First-principles data

[r²SCAN] GaAl2B3Sb6 [P3m1]: formation enthalpy = 0.23 eV per atom
[LDA] half-Heusler YPdBi: Voigt–Reuss–Hill shear modulus = 44.09 GPa, modulus of elasticity (Hill average) = 114.3 GPa, elastic constant C11 = 151.2 GPa, elastic constant C12 = 64.69 GPa, elastic constant C44 = 44.68 GPa, Poisson's ratio from the Hill-averaged bulk and shear moduli = 0.296
[PET-OMat-S (machine-learned potential)] Ga4InN5 [Immm]: atomic volume = 10.5 A^3/atom
[GGA-PBEsol] In2Ga5As2Sb5 [Cm], +0.5% biaxial strain in the (100) plane: distance from gallium to the furthest atom in its first coordination sphere = 2.676 Å, strain perpendicular to the (100) plane = -0.327 %
[GGA-PBEsol] gamma-TiCu (remark: doubtful: it includes the strain energy of another functional's geometry): formation enthalpy = -0.14 eV per atom [experimental value: formation enthalpy = -22.2 kJ/mol (powder, calorimetry)]
[CHGNet 0.3.0 (machine-learned potential)] VNbO4 [P-421m]: atomic volume = 11.6 A^3/atom
[r²SCAN] Mo6TiPt [Pm-3] (remark: doubtful): electronic DOS in a window of about ±0.2 eV centered on the Fermi energy = 0.461 states/eV per atom
[MACE-MPA-0 (machine-learned potential)] TiVWGe6 [P2], +1.2% uniaxial strain along [010]: strain energy per atom = 1.895 meV atom⁻¹, axial stress under uniaxial loading (tensile positive) = 3.293 GPa
[rev-vdW-DF2] RuO4 [C2/c], +1.6% uniaxial strain along [001], other dimensions held: me* = 2.53 m0
[GLLB-SC] GeBiSbTe4, atomically thin sheet, +0.5% biaxial strain in its plane: calculated electronic band gap = 0.69 eV
[MACE-MPA-0 (machine-learned potential)] HfMo2SnO8 [P-4m2]: lowest optical phonon frequency at Γ (imaginary shown as negative) = 55.10 cm-1
[GGA-PBE] LaYAl2O6 [R32], +1% uniaxial strain along [0001]: strain energy per atom = 1.048 meV atom⁻¹, axial stress under uniaxial loading (tensile positive) = 3.193 GPa
[revPBE] IrCo2 [I4/mcm] (remark: doubtful: it includes the strain energy of another functional's geometry): formation enthalpy = 0.37 eV per atom
[GGA-PBE] NaYbSe2 [R-3m]: atomic volume = 25.2 A^3/atom [experimental value: volume = 24.67 Å³/atom (298 K, diffraction)]
[GGA-PBE] Sc3Y2N5 [I4/mmm] (remark: without LO-TO splitting): highest optical phonon frequency at Γ = 625 cm-1
[r²SCAN] RuSi2 [Fm-3m]: atomic volume = 14.9 A^3/atom
[PW91] ZrCd2 [Fd-3m], on the lattice of ZrZn2: calculated electronic band gap = 0.00 eV
[GGA-PBEsol] Cu [Fm-3m]: bulk modulus B = 166 GPa [experimental value: bulk modulus = 137 GPa (fcc, 298 K)]
[r2SCAN+rVV10] MoW2O9 [Cmmm], +3% uniaxial strain along [001]: strain energy per atom = 22.30 meV atom⁻¹, axial stress under uniaxial loading (tensile positive) = 15.31 GPa
[r²SCAN] ZrWMo4N6 [P3m1], -3% uniaxial strain along [1-100]: atomic volume = 10.2 A^3/atom
[LDA] Na2LiOs2O6 [R-3]: electronic DOS in a window of about ±0.4 eV centered on the Fermi energy = 0.471 states/eV per atom, spin polarisation near the Fermi level = 4.86 %, highest spin moment of any atom = 0.160 μB
[GGA-PBEsol] VNbC2 [P-6m2]: formation enthalpy = -0.14 eV per atom
[GGA-PBEsol] rock-salt LaTe [Fm-3m] (remark: without LO-TO splitting): highest optical phonon frequency at Γ = 156 cm-1
[GGA-PBE] RbPb2PBr2 [P-6m2]: cell parameter a = 4.301 Å, c = 12.55 Å, mass density = 5.705 g/cm^3, average nearest-neighbor distance = 3.190 Å, minimum first-shell coordination distance d_min of Br = 3.379 Å, distance from bromine to the furthest atom in its first coordination sphere = 3.384 Å
[r²SCAN] Cd2ZnSSe2 [I-4m2]: formation enthalpy = -0.80 eV per atom
[GGA-PBEsol] NiCu2Ti [F-43m], on the lattice of AgCu2Ti: electronic DOS in a window of about ±0.2 eV centered on the Fermi energy = 0.990 states/eV per atom, Fermi-surface average of vF = 3.055 10⁵ m/s, highest spin moment of any atom = 0.000 μB
[HSE06@PBE] ZnCl2 [R-3m], at 0.5 GPa: calculated electronic band gap = 5.67 eV
[PET-MAD-S 1.6 (machine-learned potential)] W2MoSi6 [C2/m]: atomic volume = 13.3 A^3/atom
[HSE06] half-Heusler YNiBi: calculated electronic band gap = 0.32 eV
[LAK] WMoO5 [I4mm] (remark: doubtful: it includes the strain energy of another functional's geometry): formation enthalpy = -2.06 eV per atom
[GW (G0W0@PBE)] Li4InVO6 [Cm], +0.5% biaxial strain in the (001) plane: calculated minimum vertical band gap = 5.172 eV
[HSE06] ScIn3N4 [Pm-3m]: calculated electronic band gap = 1.26 eV